DFT results

| Formula | Symmetry | Case | Theory | Remark | Result | measured |
|---|---|---|---|---|---|---|
| Cs2SiS3 | C2/m | +3% uniaxial strain along [100], other dimensions held | hybrid DFT (HSE06) | doubtful | direction-averaged hole mass m_h (harmonic mean) 2.512 m_e | - |
| Hg3Ni4Si | P4/mmm | at p = 9 GPa | PBEsol+DMFT | - | maximum PM-phase persistent d-shell moment 0.091 μB; largest instantaneous d-shell magnetic moment 0.930 μB; quasiparticle mass enhancement factor m*/m_b 1.346 | - |
| B6P5As | Cm | +2.25% shear strain between [001] and [010] | DFT (r2SCAN) | - | direction-averaged hole mass m_h (harmonic mean) 0.264 m_e; elastic strain energy 3.268 meV per atom; shear component of the stress tensor 3.888 GPa | - |
| H5K2Sc | P4/mmm | - | AK13 | - | calculated min. direct gap 4.045 eV | - |
| ScWN3 | C2/m | on the lattice of YWN3 | DFT-PBEsol | - | electron band mass 0.41 m_e | - |
| HfZrVS6 | P312 | - | DFT (LDA) | - | total magnetic moment per atom 0.11 μ_B/atom | - |
| Ag2CuGa2 | C2/m | - | DFT (r2SCAN) | - | volume 15.6 Å³/atom | - |
| NbCo7 | Fm-3m | - | PET-OMat-S (machine-learned potential) | - | bulk modulus 171 GPa | - |
| epsilon-Ti2N | P42/mnm | -2.4% biaxial strain in the (100) plane | r²SCAN+D3(BJ) | doubtful: the average over energy may be far from the value at the Fermi level itself, and can even change the other way | near-Fermi-level density of states (DOS, window half-width ≈ 0.2 eV) 0.437 states/eV per atom | - |
| m-LaNbO4 | - | under +0.75% shear between [100] and [010] | hybrid DFT (HSE06) | - | calculated min. direct gap 5.515 eV; direction-averaged hole mass m_h (harmonic mean) 1.709 m_e; elastic strain energy 0.092 meV per atom; shear component of the stress tensor 0.198 GPa | LaNbO4 (C2/c): optical gap = 4.35 eV (from a fit that allows for excitons, at an unstated temperature, by diffuse reflectance, on a powder) |
| Fe3GaC2 | P63/mmc | - | DFT (r2SCAN) | - | total magnetic moment per atom 0.63 μ_B/atom | - |
| Co3Fe8MnPd4 | P4mm | - | DFT (r2SCAN) | - | elastic stiffness c13 146.8 GPa; elastic stiffness c33 219.3 GPa; elastic stiffness c44 111.6 GPa; maximum site-projected spin moment 3.470 μB; ν_H 0.300; speed of sound (longitudinal, polycrystalline) 5.607 km s⁻¹ | - |